First-principles data

We ran r2SCAN+D3(BJ) on Ta₂GaSe₂ (R3̄m, #166) and found that its unit-cell edge length a is 3.262 angstrom, its unit-cell parameter c is 31.67 angstrom, its density is 10.06 g/cc, its average nearest-neighbor distance is 2.586 angstrom, its min. Se–1NN distance is 2.540 angstrom and its longest Se–X distance (X = first-shell neighbor) is 2.540 angstrom.
We ran r2SCAN on Sn₅SiGe₆ (P3m1, #156) and found that its unit-cell edge length a is 4.267 angstrom, its unit-cell parameter c is 20.93 angstrom, its density is 5.320 g/cc, its average nearest-neighbor distance is 2.557 angstrom, its min. Si–1NN distance is 2.559 angstrom and its longest Si–X distance (X = first-shell neighbor) is 2.608 angstrom.
When Co₄NiCu₃ (R3̄m, #166) (at 2.5 gigapascals) is calculated with PBEsol, the unit-cell edge length a is 4.945 angstrom, the unit-cell parameter c is 12.12 angstrom, the density is 9.417 g/cc, the average nearest-neighbor distance is 2.472 angstrom, the min. Co–1NN distance is 2.472 angstrom and the longest Co–X distance (X = first-shell neighbor) is 2.473 angstrom.
When Cd₅Mg₂Te₇ (R3m, #160) (uniaxial [0001] strain of -2.4%) is calculated with r2SCAN, the unit-cell edge length a is 4.653 angstrom, the unit-cell parameter c is 77.16 angstrom, the density is 5.178 g/cc, the average nearest-neighbor distance is 2.804 angstrom, the min. Cd–1NN distance is 2.818 angstrom and the longest Cd–X distance (X = first-shell neighbor) is 2.833 angstrom.
We ran PBEsol on FeSn₂ (iron distannide) (Fddd, #70) (nonmagnetic calculation) and found that its unit-cell edge length a is 5.217 angstrom, its b lattice parameter is 9.529 angstrom, its unit-cell parameter c is 17.24 angstrom, its density is 9.091 g/cc and its average nearest-neighbor distance is 2.641 angstrom.
When Co₂B (dicobalt boride) (I4/mcm, #140) is calculated with r2SCAN, the unit-cell edge length a is 4.921 angstrom, the unit-cell parameter c is 4.260 angstrom, the density is 8.285 g/cc, the average nearest-neighbor distance is 2.117 angstrom and the shortest distance between cobalt and a neighbouring atom is 2.117 angstrom. In the lab, Co2B (I4/mcm) shows a = 5.015, c = 4.22 Å (tetragonal) and a density of 8.048 g/cm³ (X-ray).
When In₃CuAl₃Ge₂ (P6̄2m, #189) is calculated with r2SCAN, the unit-cell edge length a is 6.904 angstrom, the unit-cell parameter c is 4.194 angstrom, the density is 6.083 g/cc and the average nearest-neighbor distance is 2.674 angstrom.
We ran r2SCAN on RuTiTaO₆ (P4₂nm, #102) (-1% (001) biaxial strain) and found that its unit-cell edge length a is 4.676 angstrom, its unit-cell parameter c is 9.005 angstrom, its density is 7.184 g/cc, its average nearest-neighbor distance is 1.965 angstrom, its min. Ta–1NN distance is 1.966 angstrom and its longest Ta–X distance (X = first-shell neighbor) is 2.016 angstrom.
We ran HSE06 on Ca₃WO₆ (tricalcium tungstate) (P2₁/c, #14) (+0.5% (100) biaxial strain) and found that its unit-cell edge length a is 5.535 angstrom, its b lattice parameter is 5.847 angstrom, its unit-cell parameter c is 9.782 angstrom, its density is 5.103 g/cc, its average nearest-neighbor distance is 2.040 angstrom and its min. W–1NN distance is 1.912 angstrom. In the lab, Ca3WO6 (P21/c) shows a = 5.54, b = 5.79 Å (powder XRD, on the paper's own axes).
When TiSe₃ (titanium triselenide) (Cmcm, #63) is calculated with r2SCAN+D3(BJ), the unit-cell edge length a is 5.309 angstrom, the b lattice parameter is 18.54 angstrom, the unit-cell parameter c is 3.549 angstrom, the density is 5.414 g/cc and the average nearest-neighbor distance is 2.453 angstrom.
When BeAs₂ (C2/c, #15) (-1.6% (001) biaxial strain) is calculated with HSE06, the unit-cell edge length a is 10.48 angstrom, the b lattice parameter is 10.48 angstrom, the unit-cell parameter c is 8.428 angstrom, the density is 4.796 g/cc, the average nearest-neighbor distance is 2.212 angstrom and the min. As–1NN distance is 2.188 angstrom.
We ran r2SCAN on alpha-ZrCr₂ (+1.5% (111) biaxial strain) and found that its unit-cell edge length a is 7.123 angstrom, its density is 7.182 g/cc, its average nearest-neighbor distance is 2.629 angstrom, its min. Zr–1NN distance is 2.906 angstrom, its longest Zr–X distance (X = first-shell neighbor) is 3.102 angstrom and its strain component in the direction normal to (111) is -1.768 %. Measurements on unstrained ZrCr2 (phase not stated) find a density of 6.8 g/cm³. Measurements on unstrained ZrCr2 (C15, Fd-3m) find a = 7.205 Å.
When GaInPAs (Pmm2) is calculated with HSE06, the unit-cell edge length a is 4.062 angstrom, the b lattice parameter is 4.086 angstrom, the unit-cell parameter c is 5.816 angstrom, the density is 4.996 g/cc, the average nearest-neighbor distance is 2.458 angstrom and the min. P–1NN distance is 2.411 angstrom.
We ran r2SCAN on ε-Au₃In (+2.25% (001) biaxial strain) and found that its unit-cell edge length a is 4.803 angstrom, its b lattice parameter is 6.160 angstrom, its unit-cell parameter c is 5.038 angstrom, its density is 15.72 g/cc, its average nearest-neighbor distance is 2.925 angstrom and its min. In–1NN distance is 2.923 angstrom. As measured, Au3In (Pmmn) has a = 4.746, b = 5.864, c = 5.168 Å (X-ray diffraction, on the paper's own axes).
We ran r2SCAN on PtPd2Al (Fmmm) and found that its unit-cell edge length a is 7.566 angstrom, its b lattice parameter is 7.719 angstrom, its unit-cell parameter c is 8.035 angstrom, its density is 12.31 g/cc and its average nearest-neighbor distance is 2.561 angstrom.
We ran r2SCAN on Pt₃Cu₄ (R3m, #160) and found that its unit-cell edge length a is 2.697 angstrom, its unit-cell parameter c is 44.71 angstrom, its density is 14.84 g/cc, its average nearest-neighbor distance is 2.579 angstrom, its min. Pt–1NN distance is 2.630 angstrom and its longest Pt–X distance (X = first-shell neighbor) is 2.899 angstrom.
We ran PBEsol on ordered GeS₀.₂₅Te₀.₇₅ (R3m, #160) and found that its unit-cell edge length a is 8.177 angstrom, its unit-cell parameter c is 10.35 angstrom, its density is 5.863 g/cc and its average nearest-neighbor distance is 2.662 angstrom.
When AgHg₂AlSe₄ (I4̄2m, #121) is calculated with r2SCAN, the unit-cell edge length a is 6.093 angstrom, the unit-cell parameter c is 11.65 angstrom, the density is 6.540 g/cc and the average nearest-neighbor distance is 2.504 angstrom.
We ran r2SCAN on PdAuAg₂Sn₆ (P2, #3) (uniaxial [100] strain of -1.6%) and found that its unit-cell edge length a is 5.865 angstrom, its b lattice parameter is 6.604 angstrom, its unit-cell parameter c is 6.597 angstrom, its density is 8.743 g/cc, its average nearest-neighbor distance is 2.781 angstrom and its min. Sn–1NN distance is 2.741 angstrom.
When LaLuAl₂O₆ (P3̄m1, #164) (at 15 gigapascals) is calculated with HSE06, the unit-cell edge length a is 3.441 angstrom, the unit-cell parameter c is 11.22 angstrom, the density is 6.694 g/cc, the average nearest-neighbor distance is 1.898 angstrom, the min. La–1NN distance is 2.301 angstrom and the longest La–X distance (X = first-shell neighbor) is 2.301 angstrom.
When Si₂C₃ (Imma, #74) (+2.4% (010) biaxial strain) is calculated with r2SCAN+D3(BJ), the unit-cell edge length a is 2.555 angstrom, the b lattice parameter is 19.94 angstrom, the unit-cell parameter c is 4.471 angstrom, the density is 2.688 g/cc, the average nearest-neighbor distance is 1.680 angstrom and the min. C–1NN distance is 1.481 angstrom.
We ran r2SCAN on AlB₄NP₄ (R3m, #160) (remark: doubtful: the k-mesh, or the interpolation on it, may be too coarse) and found that its unit-cell edge length a is 3.197 angstrom and its unit-cell parameter c is 40.63 angstrom.
When SrMg₂NiF₈ (P2/m, #10) (ferromagnetic alignment) is calculated with PBEsol, the unit-cell edge length a is 4.878 angstrom, the b lattice parameter is 6.443 angstrom, the unit-cell parameter c is 4.883 angstrom, the density is 3.755 g/cc and the average nearest-neighbor distance is 2.033 angstrom.
When AgSnBi₂Te₄ (P2/m, #10) is calculated with r2SCAN, the unit-cell edge length a is 7.690 angstrom, the b lattice parameter is 4.465 angstrom, the unit-cell parameter c is 7.705 angstrom, the density is 7.677 g/cc, the average nearest-neighbor distance is 3.106 angstrom and the cell angle beta (conventional cell) is 109.2 degrees.
We ran HSE06+D3 on C8H6N2O2S4 (P-1) (at 1 GPa) and found that its unit-cell edge length a is 4.690 angstrom, its b lattice parameter is 5.422 angstrom, its unit-cell parameter c is 10.46 angstrom, its density is 1.851 g/cc, its average nearest-neighbor distance is 1.291 angstrom and its min. S–1NN distance is 1.627 angstrom. Experimentally, C8H6N2O2S4 (P-1) has a = 4.733, b = 5.627, c = 10.879 Å (single crystal, 298 K, single-crystal X-ray diffraction, on the paper's own axes).
When IrPtRh₄Ni₂Al₈ (Imm2, #44) is calculated with r2SCAN, the unit-cell edge length a is 5.819 angstrom, the b lattice parameter is 8.479 angstrom, the unit-cell parameter c is 8.502 angstrom, the density is 8.964 g/cc, the average nearest-neighbor distance is 2.549 angstrom and the min. Ir–1NN distance is 2.540 angstrom.
We ran r2SCAN on ZrTi₆C₂N₅ (Cm, #8) and found that its unit-cell edge length a is 9.682 angstrom, its b lattice parameter is 4.315 angstrom, its unit-cell parameter c is 6.867 angstrom, its density is 5.526 g/cc, its average nearest-neighbor distance is 2.105 angstrom and its cell angle beta (conventional cell) is 98.23 degrees.
When Hf₅C₄O (R3̄m, #166) is calculated with r2SCAN, the unit-cell edge length a is 3.282 angstrom, the unit-cell parameter c is 39.93 angstrom, the density is 12.79 g/cc, the average nearest-neighbor distance is 2.271 angstrom, the min. Hf–1NN distance is 2.214 angstrom and the longest Hf–X distance (X = first-shell neighbor) is 2.383 angstrom.
We ran r2SCAN on Hf₂Zr₂CN₃ (P3m1, #156) (+3% (0001) biaxial strain) and found that its unit-cell edge length a is 3.279 angstrom, its unit-cell parameter c is 10.87 angstrom, its density is 9.739 g/cc, its average nearest-neighbor distance is 2.306 angstrom, its min. Zr–1NN distance is 2.307 angstrom and its longest Zr–X distance (X = first-shell neighbor) is 2.384 angstrom.
When Y₆WO₁₂ (R3̄, #148) (at 8 gigapascals) is calculated with r2SCAN, the unit-cell edge length a is 9.621 angstrom, the unit-cell parameter c is 9.184 angstrom, the density is 6.153 g/cc, the average nearest-neighbor distance is 2.072 angstrom, the min. W–1NN distance is 1.929 angstrom and the longest W–X distance (X = first-shell neighbor) is 1.929 angstrom. Measurements on Y6WO12 (Fm-3m) at ambient pressure find a density of 6000 kg/m³. Measurements on Y6WO12 (R-3) at ambient pressure find a = 9.755, c = 9.313 Å (powder X-ray diffraction).
When LaRuC₂ (Cmcm, #63) is calculated with r2SCAN, the unit-cell edge length a is 4.364 angstrom, the b lattice parameter is 9.843 angstrom, the unit-cell parameter c is 5.340 angstrom, the density is 7.645 g/cc, the average nearest-neighbor distance is 1.884 angstrom and the min. Ru–1NN distance is 2.152 angstrom.
We ran PBEsol on Na2AuCoO4 (Pm) (at 4 GPa) and found that its unit-cell edge length a is 3.286 angstrom, its b lattice parameter is 5.630 angstrom, its unit-cell parameter c is 5.704 angstrom, its density is 6.013 g/cc, its average nearest-neighbor distance is 1.959 angstrom and its min. Au–1NN distance is 1.975 angstrom.